Calculated properties

Formula & Symmetry & Theory & Result & lab value \\
\hline
hexagonal NaHg$_2$ & P6/mmm & r2SCAN & shear modulus 12 GPa; Young's modulus 31 GPa & - \\
hexagonal Np$_3$Ga$_8$ & P6/mmm & r2SCAN & density 8.68 g/cm³; energy above competing phases 160 meV/atom; cohesive energy 3.60 eV/atom; states at Fermi level 0.46 per eV per atom & - \\
trigonal Li$_2$NdTe$_2$ & P-3m1 & r2SCAN & density 5.15 g/cm³; energy above competing phases 14 meV/atom; states at Fermi level 0.32 per eV per atom & - \\
hexagonal AcCl$_2$F & P6$_3$/mmc & PBE0 & band gap by PBE0 6.80 eV & - \\
rhombohedral Ac$_2$NiPdO$_6$ & R-3 & r2SCAN+U & largest atomic moment 1.61 μB; magnetisation 0.00 T; lead of parallel spins over the best other order -40 meV per magnetic atom & - \\
rhombohedral Cs$_3$ScBr$_6$ & R-3 & rev-vdW-DF2 & density 3.76 g/cm³; energy above competing phases 41 meV/atom & - \\
monoclinic KCaPS$_4$ & P2$_1$ & PBE & theoretical least direct gap 2.78 eV & - \\
Co3CdN & Pm-3m & r2SCAN & volume 11 Å³/atom & volume 11.34 Å³/atom (diffraction) \\
hexagonal MoBe$_4$C$_3$ & P6$_3$/mmc & r2SCAN & density 4.62 g/cm³; energy above competing phases 1 meV/atom; cohesive energy 5.72 eV/atom & - \\
orthorhombic Mn$_5$Au$_3$Ga & Amm2 & r2SCAN & largest atomic moment 4.01 μB; magnetisation 0.00 T; size of the spin polarisation at Fermi level 0.0 %; lead of parallel spins over the best other order -317 meV per magnetic atom & - \\
(H3O)Cs3(SO4)2·H2O & P1 & r2SCAN & density 3.25 g/cm³; energy above competing phases 11 meV/atom; cohesive energy 4.01 eV/atom & - \\
LT-Mg$_2$NiH$_4$ & - & r2SCAN+rVV10 & theoretical least direct gap 1.99 eV & band gap 1.68 eV (low-temperature monoclinic, powder, resistivity and reflection) \\